Calculated properties

When Y2CBr2 (space group R-3m) is calculated with HSE06+D3(BJ), the calculated largest eigenvalue gap in the neighborhood of the Fermi level is 1.548 eV and the calculated electronic gap between occupied and empty levels is 1.548 eV.
We ran r2SCAN on germanium at the arsenic position (site 3 of 7) in Al2GaIn4As7 (space group Cm) (1 in 21) and found that its calculated largest eigenvalue gap in the neighborhood of the Fermi level is 0.756 eV and its calculated electronic gap between occupied and empty levels is 0.000 eV.
Experimentally, undoped MgTe (zincblende, F-43m) has a band gap of 3.4 eV (direct, low temperature). When rhenium at the magnesium position in NiAs-type magnesium telluride (1 in 18) is calculated with HSE06 (remark: doubtful), the calculated largest eigenvalue gap in the neighborhood of the Fermi level is 0.790 eV.
In experiments on undoped GaTaO4 (P2/c), the band gap is 4.61 eV (powder, diffuse reflectance). When N substituting for O (next to 1 Ga and 2 Ta) in GaTaO4 (space group Cmmm) (1 in 16) is calculated with DD-r²SCANH, the calculated largest eigenvalue gap in the neighborhood of the Fermi level is 3.486 eV, the calculated electronic gap between occupied and empty levels is 3.486 eV, the total spin moment per cell is 1 μB and the maximum spin magnetic moment on a single atom is 0.712 μB.
When mercury at the thallium position in SnTl2F2Cl4 (space group C2/m) (1 in 8) is calculated with HSE06, the calculated largest eigenvalue gap in the neighborhood of the Fermi level is 1.613 eV, the calculated electronic gap between occupied and empty levels is 1.226 eV, the total spin moment per cell is 1 μB and the maximum spin magnetic moment on a single atom is 0.496 μB.
We ran evGW0@r²SCAN on SnSiO4 (space group Cmmm) and found that its calculated largest eigenvalue gap in the neighborhood of the Fermi level is 4.837 eV and its calculated electronic gap between occupied and empty levels is 4.837 eV.
When N substituting for O in Ba2LaRuO6 (space group R-3) (1 in 18) is calculated with HISS (remark: not the ground state), the calculated largest eigenvalue gap in the neighborhood of the Fermi level is 2.518 eV, the calculated electronic gap between occupied and empty levels is 2.518 eV, the total spin moment per cell is 6 μB and the maximum spin magnetic moment on a single atom is 2.011 μB.
When the neutral tellurium vacancy in a sheet of ZrSeTe (48-atom cell) is calculated with HSE06, the calculated largest eigenvalue gap in the neighborhood of the Fermi level is 0.666 eV and the calculated electronic gap between occupied and empty levels is 0.000 eV.
When the neutral selenium vacancy (site 4 of 4) in Zr3HfS4Se4 (space group P1) (24-atom cell) is calculated with HSE06+D3(BJ) (remark: doubtful: the moment doesn't fit the electron count, so bands are partly filled on this k-mesh), the calculated largest eigenvalue gap in the neighborhood of the Fermi level is 0.364 eV, the calculated electronic gap between occupied and empty levels is 0.000 eV, the total spin moment per cell is 1.5 μB and the maximum spin magnetic moment on a single atom is 0.226 μB.
When the neutral nitrogen vacancy in calcium nitride hydride (Ca2NH) (space group Fd-3m) (32-atom cell) is calculated with HSE06, the calculated largest eigenvalue gap in the neighborhood of the Fermi level is 1.072 eV, the calculated electronic gap between occupied and empty levels is 0.000 eV, the total spin moment per cell is 1 μB and the maximum spin magnetic moment on a single atom is 0.022 μB.
When the neutral lithium vacancy in RhLiNa2H6 (space group P-3m1) (60-atom cell) is calculated with r²SCAN+D3(BJ)-ATM, the calculated largest eigenvalue gap in the neighborhood of the Fermi level is 3.161 eV and the calculated electronic gap between occupied and empty levels is 0.000 eV.
In the lab, undoped AgInS2 (chalcopyrite, I-42d) shows a band gap of 1.9 eV. When Al substituting for Ag in chalcopyrite AgInS2 (space group I-42d) (1 in 8) is calculated with HSE06, the calculated largest eigenvalue gap in the neighborhood of the Fermi level is 1.155 eV and the calculated electronic gap between occupied and empty levels is 0.000 eV.
We ran PBE0@PBE on AlBN2 (space group P3m1) and found that its calculated largest eigenvalue gap in the neighborhood of the Fermi level is 6.268 eV and its calculated electronic gap between occupied and empty levels is 6.268 eV.
We ran PBEsol+D3(BJ) on Hg substituting for Li in LiSbF6 (space group R-3) (1 in 4) and found that its calculated largest eigenvalue gap in the neighborhood of the Fermi level is 3.278 eV and its calculated electronic gap between occupied and empty levels is 0.000 eV.
When Zn2Rb2OS2 (space group C2/m) is calculated with HSE06, the calculated largest eigenvalue gap in the neighborhood of the Fermi level is 3.505 eV and the calculated electronic gap between occupied and empty levels is 3.505 eV.
We ran vdW-DF-cx on indium niobate (InNbO4) (space group P2/c) and found that its calculated largest eigenvalue gap in the neighborhood of the Fermi level is 3.116 eV and its calculated electronic gap between occupied and empty levels is 3.116 eV.
Experiment gives GaN (P63mc) a band gap of 3.4 eV (hexagonal). When wurtzite GaN (space group P63mc) is calculated with HSEsol, the calculated largest eigenvalue gap in the neighborhood of the Fermi level is 3.321 eV and the calculated electronic gap between occupied and empty levels is 3.321 eV.
We ran r2SCAN on nickel at the copper position in chalcopyrite-type CuPN2 (1 in 16) and found that its calculated largest eigenvalue gap in the neighborhood of the Fermi level is 1.295 eV and its calculated electronic gap between occupied and empty levels is 1.295 eV.
We ran HSE06 on SnCdKCs (space group Amm2) and found that its calculated largest eigenvalue gap in the neighborhood of the Fermi level is 0.465 eV and its calculated electronic gap between occupied and empty levels is 0.465 eV.
Experimentally, undoped Cu2CdGeSe4 (tetragonal stannite, I-42m) has a band gap of 1.2 eV (single crystal, 300 K, optical absorption). When N substituting for Se in stannite Cu2CdGeSe4 (space group I-42m) (1 in 16) is calculated with HSE06, the calculated largest eigenvalue gap in the neighborhood of the Fermi level is 0.901 eV and the calculated electronic gap between occupied and empty levels is 0.000 eV.
Experimentally, CdS (P63mc) has a band gap of 2.5 eV (298 K). We ran HSE06 on wurtzite cadmium sulfide (space group P63mc) and found that its calculated largest eigenvalue gap in the neighborhood of the Fermi level is 2.212 eV and its calculated electronic gap between occupied and empty levels is 2.212 eV.
When a neutral Se vacancy (site 2 of 6) in a sheet of Pt2SSe3 (36-atom cell) is calculated with HSE06, the calculated largest eigenvalue gap in the neighborhood of the Fermi level is 0.892 eV and the calculated electronic gap between occupied and empty levels is 0.892 eV.
When undoped HgTe (F-43m) is measured, the band gap is 0 eV (a semimetal, at an unstated temperature). We ran HSEsol on magnesium at the mercury position in mercury telluride (HgTe) (space group P3221) (8.33% Mg) and found that its calculated largest eigenvalue gap in the neighborhood of the Fermi level is 0.838 eV and its calculated electronic gap between occupied and empty levels is 0.838 eV.
We ran HSE06 on ReCs3O5 (space group Cmcm) and found that its calculated largest eigenvalue gap in the neighborhood of the Fermi level is 4.192 eV and its calculated electronic gap between occupied and empty levels is 4.192 eV.
When bismuth at the selenium position (site 2 of 4) in a sheet of Mo2WSe4Te2 (1 in 12) is calculated with r2SCAN, the calculated largest eigenvalue gap in the neighborhood of the Fermi level is 0.969 eV and the calculated electronic gap between occupied and empty levels is 0.282 eV.
When stannite SnCdCu2Te4 is calculated with rMS-RPBEl, the calculated largest eigenvalue gap in the neighborhood of the Fermi level is 0.432 eV and the calculated electronic gap between occupied and empty levels is 0.000 eV.
When tellurium at the bromine position in NiCs2BrCl5 (space group I4mm) (1 in 4) is calculated with DD-r²SCANH (remark: doubtful), the calculated largest eigenvalue gap in the neighborhood of the Fermi level is 0.784 eV and the calculated electronic gap between occupied and empty levels is 0.784 eV.
We ran HSE06@PBE on ZnN2O6 (space group Pa-3) and found that its calculated largest eigenvalue gap in the neighborhood of the Fermi level is 5.559 eV and its calculated electronic gap between occupied and empty levels is 5.559 eV.
When lanthanum at the calcium position in Hf2PbCaO6 (space group Imm2) (1 in 4) is calculated with PBEsol, the calculated largest eigenvalue gap in the neighborhood of the Fermi level is 3.282 eV and the calculated electronic gap between occupied and empty levels is 0.000 eV.
We ran r²SCAN+D3(BJ) on a neutral Hg-on-Te antisite in HgTeSe2 (space group C2/m) (36-atom cell) and found that its calculated largest eigenvalue gap in the neighborhood of the Fermi level is 0.504 eV and its calculated electronic gap between occupied and empty levels is 0.504 eV.
When Ca2FeSbO6 (space group P21/c) is calculated with DSH (remark: not the ground state), the calculated largest eigenvalue gap in the neighborhood of the Fermi level is 5.351 eV, the calculated electronic gap between occupied and empty levels is 5.351 eV and the maximum spin magnetic moment on a single atom is 4.396 μB.
When the neutral selenium vacancy (site 8 of 8) in PtSnZr2Se8 (space group P3m1) (36-atom cell) is calculated with HSE06+D3(BJ), the calculated largest eigenvalue gap in the neighborhood of the Fermi level is 0.233 eV and the calculated electronic gap between occupied and empty levels is 0.000 eV.